Calculated properties

Calculations on MgTe4Zn3 [P-43m] with r²SCAN yield a cell length a of 6.204 angstrom, a density of 5.082 g/cc, a mean nearest-neighbour (NN) spacing of 2.675 angstrom, a shortest Mg–neighbor distance in the first coordination shell of 2.762 angstrom and a longest center-to-vertex distance in the Mg coordination polyhedron of 2.762 angstrom.
Calculations on Ge2MoSi2W [Amm2] with r²SCAN yield a cell length a of 4.617 angstrom, a unit-cell edge length b of 4.620 angstrom, a unit cell dimension c of 7.993 angstrom, a density of 9.374 g/cc and a mean nearest-neighbour (NN) spacing of 2.622 angstrom.
With r²SCAN, we obtain for Sc4PdNi2Cu [R-3m] a cell length a of 4.535 angstrom, a unit cell dimension c of 22.24 angstrom, a density of 5.875 g/cc, a mean nearest-neighbour (NN) spacing of 2.761 angstrom, a shortest Cu–neighbor distance in the first coordination shell of 2.748 angstrom and a longest center-to-vertex distance in the Cu coordination polyhedron of 2.768 angstrom.
With r²SCAN, we obtain for CdMg2Te4Zn [Cm] a cell length a of 16.78 angstrom, a unit-cell edge length b of 4.520 angstrom, a unit cell dimension c of 7.830 angstrom, a density of 4.659 g/cc, a mean nearest-neighbour (NN) spacing of 2.731 angstrom and a β (conventional cell) of 117.8 deg.
Calculations on STa6Te3 [Amm2] (-2% uniaxial strain along [010]) with r2SCAN+D3(BJ) yield a cell length a of 4.842 angstrom, a unit-cell edge length b of 4.729 angstrom, a unit cell dimension c of 18.53 angstrom, a density of 11.75 g/cc, a mean nearest-neighbour (NN) spacing of 2.725 angstrom and a shortest S–neighbor distance in the first coordination shell of 2.552 angstrom.
With HSE, we obtain for Bi2LaLi3 [P-3m1] a cell length a of 4.712 angstrom, a unit cell dimension c of 7.565 angstrom, a density of 6.595 g/cc and a mean nearest-neighbour (NN) spacing of 2.928 angstrom. As measured, it has a = 4.701, c = 7.543 Å (200 K, diffraction).
With r2SCAN+D3(BJ), we obtain for Ga8Se7Te [P3m1] (-1.5% uniaxial strain along [11-20]) a cell length a of 3.793 angstrom, a unit cell dimension c of 32.51 angstrom, a density of 5.124 g/cc, a mean nearest-neighbour (NN) spacing of 2.451 angstrom, a shortest Te–neighbor distance in the first coordination shell of 2.582 angstrom and a longest center-to-vertex distance in the Te coordination polyhedron of 2.588 angstrom.
With r²SCAN, we obtain for indium(III) phosphide [P63/mmc] (at 2 GPa) a cell length a of 3.824 angstrom, a unit cell dimension c of 6.504 angstrom, a density of 5.878 g/cc, a mean nearest-neighbour (NN) spacing of 2.742 angstrom and an average distance from the In site to its 6 nearest neighbors of 2.742 angstrom. Measurements on InP (F-43m) at ambient pressure find a density of 4.79 g/cm³ (theoretical density).
Calculations on GaIr2Ti [I4/mmm] with r²SCAN yield a cell length a of 4.077 angstrom, a unit cell dimension c of 6.885 angstrom, a density of 14.57 g/cc and a mean nearest-neighbour (NN) spacing of 2.668 angstrom.
With r²SCAN, we obtain for Au2Br3Cs6I [C2] a cell length a of 9.049 angstrom, a unit-cell edge length b of 15.69 angstrom, a unit cell dimension c of 9.043 angstrom, a density of 4.277 g/cc, a mean nearest-neighbour (NN) spacing of 3.637 angstrom and a β (conventional cell) of 109.6 deg.
Calculations on V2MoO8 [Cmm2] (+2% biaxial strain in the (001) plane) with r²SCAN yield a cell length a of 3.714 angstrom, a unit-cell edge length b of 19.53 angstrom, a density of 3.709 g/cc, a mean nearest-neighbour (NN) spacing of 1.735 angstrom and a longest center-to-vertex distance in the V coordination polyhedron of 2.026 angstrom. Experiment gives V2MoO8 (Cmm2) a = 3.62, b = 19.4, c = 4.13 Å (diffraction, on the paper's own axes).
Calculations on lithium niobite (LiNbO2) with GGA-PBEsol yield a cell length a of 2.891 angstrom, a unit cell dimension c of 10.39 angstrom, a density of 5.821 g/cc, a mean nearest-neighbour (NN) spacing of 2.110 angstrom and a mean nearest-neighbour (NN) distance of lithium for a coordination number of 6 of 2.105 angstrom. Experiment gives it a = 2.906, c = 10.447 Å (hexagonal, X-ray powder diffraction).
Calculations on BiSTe [C2/m] (+1.2% uniaxial strain along [010]) with GGA-PBEsol yield a cell length a of 15.01 angstrom, a unit-cell edge length b of 4.295 angstrom, a unit cell dimension c of 5.663 angstrom, a density of 6.744 g/cc, a mean nearest-neighbour (NN) spacing of 2.730 angstrom and a shortest S–neighbor distance in the first coordination shell of 2.692 angstrom.
Calculations on AuLa5 [P4/mmm] with r²SCAN yield a cell length a of 3.800 angstrom, a unit cell dimension c of 13.84 angstrom, a density of 7.406 g/cc, a mean nearest-neighbour (NN) spacing of 3.472 angstrom and a mean nearest-neighbour (NN) distance of gold for a coordination number of 8 of 3.241 angstrom.
Calculations on Sc2ZnAl3 [R-3m] (+0.75% biaxial strain in the (0001) plane) with r²SCAN yield a cell length a of 5.379 angstrom, a unit cell dimension c of 12.77 angstrom, a density of 3.679 g/cc, a mean nearest-neighbour (NN) spacing of 2.784 angstrom, a shortest Sc–neighbor distance in the first coordination shell of 3.085 angstrom and a longest center-to-vertex distance in the Sc coordination polyhedron of 3.287 angstrom.
Calculations on thorium nitride fluoride [R-3m] (+2.25% biaxial strain in the (0001) plane) with HSE yield a cell length a of 4.087 angstrom, a unit cell dimension c of 19.93 angstrom, a density of 9.162 g/cc, a mean nearest-neighbour (NN) spacing of 2.410 angstrom, a longest center-to-vertex distance in the F coordination polyhedron of 2.922 angstrom and an ε_⊥ (normal to the (0001) plane) of -1.867 %. Experimentally, unstrained ThNF (R-3m) has a = 4.009, c = 20.239 Å.
Calculations on HfSnS4 [P-3m1] (+0.5% biaxial strain in the (0001) plane) with r2SCAN+D3(BJ) yield a cell length a of 3.657 angstrom, a unit cell dimension c of 11.78 angstrom, a density of 5.181 g/cc, a mean nearest-neighbour (NN) spacing of 2.555 angstrom, a shortest Sn–neighbor distance in the first coordination shell of 2.568 angstrom and a longest center-to-vertex distance in the Sn coordination polyhedron of 2.568 angstrom.
Calculations on Bi12SnO20 [I23] (-2.4% uniaxial strain along [111]) with r²SCAN yield a cell length a of 10.23 angstrom, a density of 9.137 g/cc, a mean nearest-neighbour (NN) spacing of 2.077 angstrom, a shortest O–neighbor distance in the first coordination shell of 1.959 angstrom, a longest center-to-vertex distance in the O coordination polyhedron of 2.250 angstrom and a mean ε_trans of 0.793 %.
Calculations on potassium hexafluoroiodate(V) [R-3] with r²SCAN (remark: doubtful: two programs disagree under PBEsol) yield a cell length a of 7.553 angstrom and a unit cell dimension c of 7.583 angstrom.
With r²SCAN, we obtain for Au2GaY3 [P4/mmm] a cell length a of 3.571 angstrom, a unit cell dimension c of 10.81 angstrom, a density of 8.798 g/cc, a mean nearest-neighbour (NN) spacing of 3.091 angstrom, a shortest Ga–neighbor distance in the first coordination shell of 3.097 angstrom and a longest center-to-vertex distance in the Ga coordination polyhedron of 3.097 angstrom.
Calculations on rutile TiO2 [P42/mnm] with r²SCAN yield a cell length a of 4.597 angstrom, a unit cell dimension c of 2.954 angstrom, a density of 4.250 g/cc, a mean nearest-neighbour (NN) spacing of 1.948 angstrom, a shortest O–neighbor distance in the first coordination shell of 1.948 angstrom and a longest center-to-vertex distance in the O coordination polyhedron of 1.980 angstrom. Experiment gives it a = 4.594 Å (rutile) and a density of 4.17 g/cm³ (rutile, given as specific gravity).
Calculations on Ge3Si [R3m] with GGA-PBEsol yield a cell length a of 3.963 angstrom, a unit cell dimension c of 19.41 angstrom, a density of 4.641 g/cc and a mean nearest-neighbour (NN) spacing of 2.412 angstrom.
With r²SCAN, we obtain for Ag5Cu3 [P4/mmm] (+1.5% uniaxial strain along [110]) a cell length a of 2.893 angstrom, a unit cell dimension c of 14.49 angstrom, a density of 9.996 g/cc, a mean nearest-neighbour (NN) spacing of 2.671 angstrom, a shortest Ag–neighbor distance in the first coordination shell of 2.676 angstrom and a longest center-to-vertex distance in the Ag coordination polyhedron of 3.110 angstrom.
With HSE, we obtain for CuGa2LiSe4 [I-4] a cell length a of 5.732 angstrom, a unit cell dimension c of 11.04 angstrom, a density of 4.813 g/cc, a mean nearest-neighbour (NN) spacing of 2.436 angstrom and a mean nearest-neighbour (NN) distance of selenium for a coordination number of 4 of 2.452 angstrom.
Calculations on H3Na2Rb [Immm] with r²SCAN yield a cell length a of 3.875 angstrom, a unit-cell edge length b of 4.753 angstrom, a unit cell dimension c of 11.95 angstrom, a density of 2.029 g/cc, a mean nearest-neighbour (NN) spacing of 2.412 angstrom and a mean nearest-neighbour (NN) distance of rubidium for a coordination number of 8 of 3.094 angstrom.
Calculations on Mg3O4Zn [Imm2] with r²SCAN yield a cell length a of 3.475 angstrom, a unit-cell edge length b of 8.460 angstrom, a unit cell dimension c of 6.009 angstrom, a density of 3.803 g/cc, a mean nearest-neighbour (NN) spacing of 2.002 angstrom and a shortest Zn–neighbor distance in the first coordination shell of 1.996 angstrom.
Calculations on Li2Na2O4Zr [C2/m] with r²SCAN yield a cell length a of 10.95 angstrom, a unit-cell edge length b of 3.224 angstrom, a unit cell dimension c of 7.769 angstrom, a density of 3.296 g/cc, a mean nearest-neighbour (NN) spacing of 2.046 angstrom and a β (conventional cell) of 127.8 deg.
Calculations on bismuth oxyselenide [I4/mmm] with HSE yield a cell length a of 3.876 angstrom, a unit cell dimension c of 12.24 angstrom, a density of 9.551 g/cc, a mean nearest-neighbour (NN) spacing of 2.503 angstrom and a mean nearest-neighbour (NN) distance of bismuth for a coordination number of 4 of 2.308 angstrom. Experimentally, it has a = 3.88, c = 12.16 Å (tetragonal layered).
Calculations on Br6PdRa [R-3m] with r²SCAN yield a cell length a of 10.20 angstrom, a unit cell dimension c of 8.436 angstrom, a density of 5.325 g/cc and a mean nearest-neighbour (NN) spacing of 2.614 angstrom.
With r²SCAN, we obtain for Ag2BeSe4Ti [I-4] (at 1 GPa) a cell length a of 5.828 angstrom, a unit cell dimension c of 10.81 angstrom, a density of 5.324 g/cc, a mean nearest-neighbour (NN) spacing of 2.350 angstrom, a shortest Se–neighbor distance in the first coordination shell of 2.224 angstrom and a longest center-to-vertex distance in the Se coordination polyhedron of 2.650 angstrom.
With rVV10, we obtain for TiZr2S2Se4 [C2/m] (+2.25% biaxial strain in the (010) plane) a cell length a of 13.95 angstrom, a unit-cell edge length b of 3.686 angstrom, a unit cell dimension c of 9.009 angstrom, a density of 4.533 g/cc, a mean nearest-neighbour (NN) spacing of 2.599 angstrom and a shortest Zr–neighbor distance in the first coordination shell of 2.572 angstrom.
Calculations on Au4Ta [I4/m] with r²SCAN yield a cell length a of 6.396 angstrom, a unit cell dimension c of 4.229 angstrom, a density of 18.60 g/cc, a mean nearest-neighbour (NN) spacing of 2.835 angstrom and a mean nearest-neighbour (NN) distance of tantalum for a coordination number of 12 of 2.889 angstrom.